{"compound": "CsHoZnSe3", "space_group": "No. 63", "method": "r2SCAN+rVV10", "V/N [Å3/atom]": 29.3, "measured": "volume 29.64 Å³/atom (153 K, diffraction)"}
{"compound": "FeAu3O6", "space_group": "No. 12", "method": "r2SCAN+U", "CBM effective mass [mₑ]": 1.20}
{"compound": "V3Te4Se2", "space_group": "No. 12", "method": "r2SCAN+rVV10", "V 3d projected DOS at the Fermi level (states/eV per V atom)": 0.52, "Te 5s projected DOS at the Fermi level (states/eV per Te atom)": 0.010, "Te 5p projected DOS at the Fermi level (states/eV per Te atom)": 0.30, "Se 4p projected DOS at the Fermi level (states/eV per Se atom)": 0.11}
{"compound": "BaMnO(BO3)", "space_group": "No. 62", "method": "r2SCAN+U", "average spin moment per Mn atom including induced moments [μ_B]": 4}